First-principles data

According to BLYP+D4, Be2 S1 Te3 Zn2 (#25) has a bulk elastic modulus of 60 GPa.
At the PET-OMat-S+D3(BJ) (machine-learned potential) level, osmium tetroxide (OsO4) (#121) (pressurized to 6 GPa) shows a lowest q = 0 optical phonon frequency ν_opt (minus sign if imaginary) of 165.9 cm^-1.
According to r²SCAN, In2 Sb1 Te1 (#123) has a mean atomic volume of 29.1 A^3/atom.
According to GGA-PBEsol, Ag3AuSe2 (R32) (+1% uniaxial strain along [11-20]) has a mean atomic volume of 21.3 A^3/atom. Experimentally, unstrained Ag3AuSe2 (I4132) has a volume of 20.62 Å³/atom (diffraction).
According to GGA-PBEsol, Al3 Mo1 (#69) has a N(E) within ~0.4 eV of EF of 0.719 states/eV per atom and a highest phonon frequency at q = 0 for the cell used in the calculation of 405.2 cm^-1.
According to WC, La2Cu2GeSn (P3m1) (on the lattice of Y2Cu2GeSn) has a N(E) within ~0.2 eV of EF of 0.181 states/eV per atom.
At the r²SCAN level, Au2 Mg3 (#166) (in the Au2Ag3 lattice) (remark: without LO-TO splitting) shows an ω_max(Γ) of 257 cm^-1.
According to TM, orthorhombic GeS (Pnma) (+1.6% uniaxial strain along [001]) has a calculated bandgap of 1.15 eV. When unstrained GeS (Pnma) is measured, the band gap is 1.8 eV (300 K).
At the OFR2 level, Hf1 Pb4 Zr1 (#2) shows a N(E) within ~0.4 eV of EF of 0.425 states/eV per atom and a ZrPb2–HfPb2 mixing energy (Cmcm endmembers as reference) of 0.309 meV per atom.
At the DFT-LDA level, Bi1 Lu1 O8 P1 Y1 (#119) shows an effective mass of electrons of 0.56 m0.
According to HSE, Cu3 Li1 Ni8 (#164) has a mean atomic volume of 11.4 A^3/atom.
At the r²SCAN level, Cr1 Mo3 Ru2 (#166) (remark: doubtful) shows a N(E) within ~0.2 eV of EF of 0.625 states/eV per atom.
According to MEAM (force field), L10 iron platinum (+1% uniaxial strain parallel to [100]) has an energy relative to the unstrained structure of 0.691 meV per atom and an axial stress under uniaxial loading (tensile positive) of 1.623 GPa.
At the GGA-PBEsol level, Be1 Cd4 Mg1 Se2 Te4 (#5) (+1% uniaxial strain parallel to [010]) (remark: doubtful) shows an average high-frequency dielectric constant of 7.902 and a direction-averaged n(0) of 2.811.
According to MACE-MPA-0 (machine-learned potential), Ga2AlBSb4 (P3m1) (+1% biaxial strain in the (0001) plane) has an energy relative to the unstrained structure of 1.849 meV per atom and a mean biaxial stress (tension positive) of 1.092 GPa.
At the BEEF-vdW level, YRhAu2 (I4/mmm) shows a N(E) within ~0.2 eV of EF of 0.337 states/eV per atom and an avg. Fermi velocity vF of 5.182 10⁵ m/s.
At the GGA-PBEsol level, Cu1 Fe1 N1 (#129) shows a bulk elastic modulus of 208 GPa.
At the HISS level, Al3 La2 Sn1 (#25) shows a calculated bandgap of 0.00 eV.
According to PET-OMAD-S (machine-learned potential), Cd3 Mg2 S1 Te4 (#44) has a mean atomic volume of 31.8 A^3/atom.
At the optB88-vdW level, 1T-niobium ditelluride (#164) (pressurized to 2 GPa) (remark: without LO-TO splitting) shows an ω_max(Γ) of 250 cm^-1. In experiments on NbTe2 (monoclinic distorted 1T, C2/m) at ambient pressure, the highest zone-centre phonon is 254.1 cm⁻¹ (Raman spectroscopy).
At the HSE level, Cs2 H2 Pt1 (#139) shows a calculated bandgap of 2.32 eV.
According to r²SCAN, C1 Ge2 Sn1 (#160) (+2% biaxial strain parallel to (0001)) has a mean atomic volume of 20.0 A^3/atom.
At the HISS level, Cd1 Cu2 Hf1 Se2 Te2 (#42) (+1% biaxial (001) strain at constant perpendicular cell length) shows a calculated bandgap of 1.92 eV.
At the LDA (VWN) level, C1 Mn3 Zn1 (#221) shows a calculated bandgap of 0.00 eV.
At the GGA-PBEsol level, titanium trialuminide (TiAl3) (#47) shows an electron-phonon coupling constant λ of 0.289 and an electron mean free path λ (300 K) of 7.529 nm.
At the HSE level, Ge1 I6 Sb1 Tl1 (#149) shows a calculated bandgap of 2.23 eV.
At the GGA-PBEsol level, Ag1 Au1 Bi2 O4 (#12) shows an effective mass of electrons of 0.29 m0.
According to GGA-PBEsol, As3 Ga4 P1 (#156) (remark: doubtful) has a c-axis component of the lattice thermal conductivity tensor at 300 K of 24.04 W/mK.
According to GGA-PBEsol, Al3 Pt1 Ti2 (#166) (remark: without LO-TO splitting) has an ω_max(Γ) of 543 cm^-1.
According to GGA-PBEsol, wolframite InTaO4 (P2/c) (-1% uniaxial strain along [010]) has a mean atomic volume of 12.0 A^3/atom. In the lab, unstrained InTaO4 (P2/c) shows a volume of 11.98 Å³/atom (diffraction).
At the r2SCAN+rVV10 level, Br2 I4 Mg1 Th1 (#12) (remark: doubtful) shows an effective mass of electrons of 1.31 m0.
According to DD-r2SCANH, As4 Pb1 Rb4 Sn1 (#23) has a calculated bandgap of 1.63 eV.